First-principles data

compound & symmetry & system & theory & remark & result & expt. \\
\hline
Sb$_8$Te$_9$ & R$\bar{3}$m, #166 & - & HSE06 + SOC & - & intrinsic conductivity normalised by the relaxation time τ at 300 K 2.3 ×10¹⁸ per Ω m s; intrinsic conductivity normalised by the relaxation time τ at 600 K 3.8 ×10¹⁸ per Ω m s; intrinsic conductivity normalised by the relaxation time τ at 900 K 5.7 ×10¹⁸ per Ω m s & - \\
strontium bismuth scandium oxide Sr$_2$BiScO$_6$ & P2$_1$/c, #14 & vacant Bi site (Va$_\text{Bi}$) & r²SCAN with HSE06 band edges & - & no. of unpaired electrons for defect charge +3 2; no. of unpaired electrons for defect charge +2 1; no. of unpaired electrons for defect charge +1 0.00; no. of unpaired electrons for defect charge -1 0.00 & - \\
Na$_3$Gd(CO$_3$)$_3$ & Ama2, #40 & - & r²SCAN + SOC & - & orbital magnetic moment of gadolinium with spins along c 0.015 μ_B; orbital magnetic moment of gadolinium with spins along the a axis 0.015 μ_B & - \\
PbS(100) [Fm$\bar{3}$m] on a BiS$_2$(10$\bar{1}$) [C2/m] substrate & - & - & r²SCAN+rVV10 with HSE06 band edges & this method missed its lab check & CBO (PbS − BiS$_2$) 0.05 eV & - \\
BaMo$_2$O$_2$(P$_2$O$_7$)$_2$ & P2$_1$/c, #14 & T/K = 300 & r²SCAN+U & - & intragrain lattice thermal conductivity along a for a grain size of 100 nm 1.6 W m⁻¹ K⁻¹; κ$_L$ ∥ b (within one 100 nm grain) 1.1 W m⁻¹ K⁻¹; c-axis κ$_{ph}$ within one 100 nm crystallite 1.1 W m⁻¹ K⁻¹ & - \\
cesium rubidium silver fluoride CsRb$_2$AgF$_6$ & P2$_1$/c, #14 & - & r2SCAN meta-GGA & - & energy above the hull (EAH) 25 meV per atom & - \\
silver manganese titanium sulfide Ag$_3$Mn$_3$TiS$_8$ & R$\bar{3}$m, #166 & - & r²SCAN + SOC & - & magnetocrystalline anisotropy constant -0.059 MJ/m³; magnetic anisotropy ΔE -0.034 meV per magnetic atom & - \\
AgMgPdF6 & C2/c & - & r2SCAN meta-GGA & - & local magnetic moment on Pd 0.66 μ_B & - \\
YCoSn & Pnma & - & r²SCAN + SOC & - & orbital magnetic moment of yttrium with spins along c 0.004 μ_B; orbital magnetic moment of yttrium with spins along the a axis -0.006 μ_B & - \\
V5WRu4 & P4/mmm & - & r²SCAN + SOC & - & orbital magnetic moment of tungsten with spins along c -0.005 μ_B; orbital magnetic moment of tungsten with spins along the a axis -0.005 μ_B & - \\
1L MoS$_2$ channel with an amorphous AlN dielectric & - & - & r²SCAN with hybrid band edges & a learned potential made the glass; this method failed its lab check & VBO (barrier for holes) 0.282 eV & - \\
MnP$_2$S$_8$ & P$\bar{1}$, #2 & - & r²SCAN+rVV10 & - & DOS effective mass m*$_{DOS}$ (holes) 3.6 m0; N$_V$ (300 K) 1.7e+20 cm⁻³; energy separation to the next valence band of the same spin 0.06 eV & - \\
stephanite (Ag$_5$SbS$_4$) & - & - & GW (G0W0 from r²SCAN) & - & calculated bandgap 1.61 eV & band gap 1.62 eV (stephanite, powder, diffuse reflectance spectroscopy) \\
cubic perovskite BaSnO$_3$ & - & native Ba interstitial (Ba$_\text{i}$) & r²SCAN with HSE06 band edges & further charges may be stable & charge-state transition level (2+/+) referenced to the VBM 2.48 eV; charge-state transition level (2+/+) under the CBM 0.03 eV & - \\
CdZnO2 & Pna21 & interstitial H, in the growth that favours it most & r²SCAN with HSE06 band edges & - & ΔH$_f$ (E$_F$ = E$_{VBM}$ + E$_g$/2) -0.23 eV & - \\
BaZn$_2$(AsO$_4$)$_2$ & P2$_1$/c, #14 & Ba-on-Zn antisite defect (Ba$_\text{Zn}$), Wyckoff position 4e (0.43, 0.08, 0.72), at the chemical potential limit most favorable to the defect & r²SCAN with HSE06 band edges & further charges may be stable & ΔH$_f$ (E$_F$ = E$_{VBM}$ + E$_g$/2) 1.65 eV & - \\
yttrium iridium gold carbide Y$_2$IrAuC & P4/mmm, #123 & 193Ir Mössbauer spectrum & r2SCAN meta-GGA & - & quadrupole splitting (QS) at the Ir site -10.52 mm/s; principal component of the electric field gradient at the iridium site -68.2 ×10²¹ V/m²; asymmetry parameter η of the Ir EFG tensor 0.00 & - \\
calcium protactinium nitride Ca$_3$PaN$_4$ & P2/c, #13 & - & HSE06 hybrid DFT & - & maximum magnitude of the atomic-sphere moment μ(N) 0.43 μ_B; maximum magnitude of the atomic-sphere moment μ(Pa) 0.10 μ_B & - \\
W-Mn-Ir compound WMnIr$_2$ & I4/mmm, #139 & - & r²SCAN + SOC & - & orbital magnetic moment of tungsten with spins along c -0.049 μ_B; orbital magnetic moment of tungsten with spins along the a axis -0.021 μ_B & - \\
thallium manganese oxide TlMn$_3$O$_8$ & C2/m, #12 & - & HSE06 hybrid DFT & - & calculated bandgap 0.12 eV & - \\
Ba$_4$SbP & C2/c, #15 & - & r²SCAN+rVV10 & - & barium 5p occupation number per atom 6.0; DOS-weighted average of E − E$_{VBM}$ over occupied Ba 5p states -14.50 eV; antimony 5s occupation number per atom 1.8; DOS-weighted average of E − E$_{VBM}$ over occupied Sb 5s states -8.90 eV; antimony 5p occupation number per atom 4.9; DOS-weighted average of E − E$_{VBM}$ over occupied Sb 5p states -2.15 eV & - \\
NpNCl & R-3m & - & r²SCAN+rVV10 & - & calculated minimum vertical gap between the valence and conduction bands 0.65 eV & - \\
V-Co-Ir compound VCo$_2$Ir & P4/mmm, #123 & 193Ir Mössbauer spectrum & r2SCAN meta-GGA & - & quadrupole splitting (QS) at the Ir site -1.29 mm/s; principal component of the electric field gradient at the iridium site -8.36 ×10²¹ V/m²; asymmetry parameter η of the Ir EFG tensor 0.00 & - \\
cesium gallium fluoride Cs$_3$Ga$_2$F$_9$ & P6$_3$/mmc, #194 & - & r2SCAN meta-GGA & - & Fröhlich coupling constant α for holes 24.7 & - \\